## Nb2HfGe, film with its surfaces parallel to the (001) planes, about 8 Å thick (on the ordered crystal's own axes), with V for the outermost Nb
HSE06 results
density of states within about 0.2 eV of the Fermi level: 0.631 states/eV per atom

## ZrGa2Al3, (001) film, about 12 Å thick (on the ordered crystal's own axes), with Zn for the outermost Al
HSE06 results
calculated band gap: 0.00 eV

## Ba5Ga5Si (P-6m2), Ge substituting for Si, 1 in 4
PBEsol results
remark: doubtful
density of states within about 0.4 eV of the Fermi level: 0.421 states/eV per atom

## chalcopyrite silver indium sulfide, substitutional copper impurity at the silver site, 1 in 8
r2SCAN+D3(BJ) results
calculated widest gap near the Fermi level: 0.671 eV
calculated gap between filled and empty levels: 0.671 eV
measured: undoped AgInS2 (I-42d): band gap 1.87 eV (300 K)